Computed values

When Ge1 O4 Sn1 (Cmmm, no. 65) (uniaxial strain ∥ [010]: +1.5%) is calculated with PET-MAD-S 1.6 (machine-learned potential), the cell volume per atom is 10.8 Å³/atom.
When VNbN2 (P3m1) (at 3 GPa) is calculated with GGA-PBE, the cell volume per atom is 11.8 Å³/atom.
When C4 Nb1 Ta3 (Cmmm, no. 65) (uniaxial strain ∥ [010]: -3%) is calculated with GGA-PBE, the cell volume per atom is 11.0 Å³/atom.
We ran GGA-PBEsol on Co1 Ge1 Ti1 (P-62m, no. 189) (under biaxial strain of +0.8% in the (0001) plane) and found that its cell volume per atom is 13.4 Å³/atom.
When Ba2 O6 Sb1 Ta1 (P4/mmm, no. 123) is calculated with MACE-MPA-0 (machine-learned potential), the cell volume per atom is 15.6 Å³/atom.
We ran MACE-MPA-0 (machine-learned potential) on Ag1 Na1 Nb2 O6 (R3, no. 146) and found that its cell volume per atom is 12.7 Å³/atom.
We ran DFT-LDA on wurtzite InSb (under biaxial strain of -1% in the (0001) plane) and found that its cell volume per atom is 33.5 Å³/atom. Experiment gives unstrained InSb (F-43m) a volume of 33.85 Å³/atom (diffraction).
When Ca1 Mg2 Sb2 (P-3m1, no. 164) (under biaxial strain of +1.5% in the (0001) plane) is calculated with GGA-PBEsol, the cell volume per atom is 28.4 Å³/atom. As measured, unstrained Ca1 Mg2 Sb2 (P-3m1) has a volume of 28.51 Å³/atom (diffraction).